At the HSE level, V_Al⁰ in monoclinic Na3AlP2 [C2/c] (24 atoms/cell) shows a computed widest gap in the density of states around E_F of 1.012 eV, a computed energy of the lowest unoccupied state relative to the highest occupied state of 0.342 eV, a M_tot per cell of 3 Bohr magnetons and a largest local magnetic moment (spin contribution) of 0.299 Bohr magnetons.

According to bond-order (force field), tetragonal ordered CdTe0.5Se0.5 [P-4m2] has a volume per atom of 31 Å^3/atom.

At the PBE+D3 level, the (11-20) surface plane of trigonal CaCd2P2 [P-3m1] (d_slab = 8.5 Å) shows a computed energy gap of 0.9 eV. As measured, bulk CaCd2P2 (P-3m1) has a band gap of 1.58 eV (powder, photoluminescence).

According to GGA-PBE, V_Ga⁰ (site 1 of 3) in orthorhombic Ga3Al2As4Sb [Imm2] (30 atoms/cell) has an average outward displacement of the defect's nearest neighbors of -0.158 Å and a largest atomic shift in the host crystal of 0.182 Å.

According to r²SCAN+D3(BJ)-ATM, Rb3KH2F2 [I4/mmm] has a computed widest gap in the density of states around E_F of 3.870 eV and a computed energy of the lowest unoccupied state relative to the highest occupied state of 3.870 eV.

At the vdW-DF level, V_O⁰ (next to 3 Mg and 1 Pt) in orthorhombic Mg2PtO4 [Imma] (28 atoms/cell) shows a computed widest gap in the density of states around E_F of 0.926 eV and a computed energy of the lowest unoccupied state relative to the highest occupied state of 0.926 eV.

According to GGA-PBE, the (11-20) surface plane of hexagonal HfMoN2 [P-6m2] (d_slab = 4.4 Å) has a valence band maximum below the vacuum level of 3.5 eV.

At the GGA-PBEsol level, Fe_Pd⁰ in L12 Pd3Fe (32 atoms/cell) shows a DOS near E_F (about ±0.4 eV) of 0.940 states/eV per atom, a degree of spin polarisation around E_F of -46.47 %, a M_tot per cell of 36.04 Bohr magnetons and a largest local magnetic moment (spin contribution) of 3.260 Bohr magnetons.

At the r²SCAN level, cubic ordered Ca0.75Sr0.25 [Pm-3m] shows a volume per atom of 47 Å^3/atom.

At the LDA level, the (001) surface of NaAsF6 [Fm-3m] (12.1 Å film) shows a computed energy gap of 4.9 eV.

At the GGA-PBE level, the (110) surface plane of D03 triiron silicide (d_slab = 4.0 Å) shows a mean distance to the closest neighbouring atom of 2.403 Å, a height difference between the highest and lowest nuclei in the film of 2.335 Å and a shortest interatomic distance of 2.395 Å.

According to GGA-PBEsol, Sn substituting for Al in CoNi3Al4 [Im-3m] (1 in 16) has a length of lattice vector a of 5.746 Å, an average of the 8 shortest interatomic distances from the doping site of 2.547 Å and a relative change in mean atomic volume of 1.891 %.